Computed values

EAM (force field) run on Mo3Ti in Fm-3m, +2% (111) biaxial strain finished: atomic volume = 16 Å³/atom
r2SCAN+rVV10 run on CrTi7 in I4/mmm finished: atomic volume = 16 Å³/atom
r2SCAN+D3(BJ) run on C2H6Zn in P21/c, at 2 GPa finished: atomic volume = 8 Å³/atom
GGA-PBEsol run on C4CrMo2W in Amm2 finished: atomic volume = 10 Å³/atom
r²SCAN run on CuNiY in Pmma finished: atomic volume = 18 Å³/atom
HSE06+D3 run on tetragonal BiBrO in P4/nmm, -1.5% (001) biaxial strain finished: atomic volume = 21 Å³/atom; vs measured: unstrained BiBrO (P4/nmm): volume = 20.64 Å³/atom (diffraction)
HSE run on CoRu3 in Imm2 finished: atomic volume = 13 Å³/atom
rVV10 run on C4H8N2O2S in P-1 finished: atomic volume = 9 Å³/atom; vs measured: volume = 9.64 Å³/atom (173 K, diffraction)
SevenNet-0 (machine-learned potential) run on PTa in Cmcm, -1% (001) biaxial strain (remark: doubtful: it relaxed to a cell whose proportions differ from the given one's by over 8%) finished: atomic volume = 15 Å³/atom
MACE-MPA-0 (machine-learned potential) run on Cu2Ir4TiZr in P4/mmm, +1% (100) biaxial strain finished: atomic volume = 15 Å³/atom
DFT-LDA run on CdMoZr2 in P4/mmm finished: atomic volume = 19 Å³/atom
r2SCAN+D3(BJ) run on Hf3PtSe8 in P1 finished: atomic volume = 24 Å³/atom
MACE-MPA-0 (machine-learned potential) run on ordered In0.8Al0.2As in Cm, -0.75% (100) biaxial strain finished: atomic volume = 28 Å³/atom
EAM (force field) run on Co2Pd3Pt3 in Fmmm (remark: not the ground state) finished: atomic volume = 14 Å³/atom
r2SCAN+rVV10 run on S7SeSn2Ta2 in P3m1 finished: atomic volume = 22 Å³/atom
r²SCAN run on Ag3F6Rb in Cmmm finished: atomic volume = 17 Å³/atom